Computed values

| Formula | Symmetry | System | measured | Functional | Remark | Result |
|---|---|---|---|---|---|---|
| Fe2Au5Si | Pbam | on the lattice of Fe2Rh5Si | - | PBEsol+DMFT | - | highest long-lived on-site d-electron moment in the paramagnetic (PM) phase 2.362 Bohr magnetons; maximum equal-time d-shell moment 2.568 Bohr magnetons |
| CrCo2PdN | P4/mmm, no. 123 | - | - | r²SCAN | - | V/N 11.3 Å3/atom |
| TlSiP | R3m, no. 160 | - | - | GGA-PBEsol | - | softest optical mode frequency at q = 0 (negative if unstable) 29.27 1/cm |
| Rh | Fm-3m | - | a = 3.794 Å (fcc), density 12.44 g/cm³ (fcc, 293 K) | r²SCAN | - | a 3.800 Å; crystal density 12.46 g/cm^3; mean nearest-neighbour distance 2.687 Å; minimum first-shell distance around Rh 2.687 Å; distance from Rh to its farthest first-shell neighbor 2.687 Å |
| Cr2PtB2 | Immm, no. 71 | - | - | r²SCAN | not the ground state; doubtful | ΔE_f -0.11 eV per atom |
| hexagonal ZrO | - | under an applied pressure of 5 GPa | ZrO (Fm-3m) at ambient pressure: volume 12.33 Å³/atom (diffraction) | r²SCAN | - | V/N 12.6 Å3/atom |
| Sn2Sb2O7 | C2/m | - | - | GGA-PBEsol | - | DOS within ~0.4 eV of E_F 0.201 states/eV per atom |
| TiCo6Si5 | Cmmm, no. 65 | - | - | r²SCAN | - | calculated energy gap 0.00 eV |
| TiRuIr2Si5 | P3m1, no. 156 | - | - | MS2 | - | DOS within ~0.2 eV of E_F 0.467 states/eV per atom |
| Ga3Al5PAs7 | Pm | +1.6% uniaxial strain along [001] | - | r²SCAN | - | harmonic average of the effective mass of holes over crystal directions 0.227 m₀; strain energy 2.431 meV/atom; σ (uniaxial, tension positive) 2.195 GPa |
| double perovskite Sr2AlTaO6 | Fm-3m | - | - | HSE06+BSE | - | ground-state direct-exciton binding energy 0.749 eV; spectral reflectance at 589 nm 13.86 %; 589 nm refractive index 2.186 |
| MnSnSe4 | P2/m | spins up-down-up-down | - | HISS | - | maximum local spin moment 3.856 Bohr magnetons |
| Al4NP2As | Pmm2, no. 25 | - | - | LDA | - | V/N 17.4 Å3/atom |
| CrIr | P4/mmm | - | - | GAM | - | Poisson's ratio (Hill) 0.220; polycrystalline P-wave velocity 5.931 km/s; S-wave velocity of the polycrystalline material 3.553 km/s; Debye temperature derived from elastic moduli 498.3 K |
| Ba2RhPdSn4 | Amm2, no. 38 | (100)-plane biaxial strain: -1.5% | - | r²SCAN | - | V/N 26.9 Å3/atom |
| Ag2CdSiS3Te | Cm, no. 8 | - | - | HSE | - | minimum first-shell distance around Te 2.512 Å; distance from Te to its farthest first-shell neighbor 2.800 Å |